Calculated properties

- BeSO4 (beryllium sulphate) [Cc]: hybrid DFT (HSE06) enthalpy of formation -1.9 eV/atom; vs experiment: BeSO4 (tetragonal, I-4): formation enthalpy -1200.8 kJ/mol (298 K)
- MgV2O6 (magnesium metavanadate) [I4/mmm]: DFT-PBEsol enthalpy of formation -2.5 eV/atom; vs experiment: MgV2O6 (C2/m): formation enthalpy -526.19 kcal/mol (298 K)
- cesium lutetium oxide CsLuO2 [P4/nmm]: r²SCAN+rVV10 enthalpy of formation -2.9 eV/atom
- beryllium chromium oxide BeCr3O6 [Pmn21]: hybrid DFT (HSE06) enthalpy of formation -2.3 eV/atom
- lanthanum bismuth telluride LaBiTe3 [R3m]: DFT-PBE enthalpy of formation -0.9 eV/atom
- LuOF (lutetium oxyfluoride) [Pca21]: DFT (r2SCAN) enthalpy of formation -4.1 eV/atom
- α-silver antimony sulfide [C2/c]: r²SCAN+D4 enthalpy of formation -0.3 eV/atom; vs experiment: AgSbS2 (phase not stated): formation enthalpy -103 kJ/mol (298 K, EMF)
- SrIrGe2As [I4mm]: DFT (r2SCAN) enthalpy of formation -0.7 eV/atom
- lithium cobalt germanide LiCo3Ge2 [P6/mmm]: DFT (r2SCAN) enthalpy of formation 0.1 eV/atom
- potassium copper fluoride KCuF4 [P21/m]: DFT (r2SCAN) enthalpy of formation -2.2 eV/atom
- Lu2Ti2BS3 [P-3m1]: DFT-PBE enthalpy of formation -1.4 eV/atom
- Mn2OsPt3Zn2 intermetallic [P4/mmm]: DFT (r2SCAN) enthalpy of formation -0.5 eV/atom
- Ba4S3Cl2 [Cmcm]: DFT (r2SCAN) enthalpy of formation -2.5 eV/atom
- MgV2Mo intermetallic [Fm-3m]: DFT (r2SCAN) enthalpy of formation 0.2 eV/atom
- Rb2Gd4Cu4S9 [C2/m]: DFT (r2SCAN) enthalpy of formation -1.6 eV/atom
- Yb2O3 (ytterbium(III) oxide) [R-3c]: DFT (r2SCAN) enthalpy of formation -3.4 eV/atom; vs experiment: Yb2O3 (Ia-3): formation enthalpy -1814 kJ/mol (powder, 298 K, combustion calorimetry)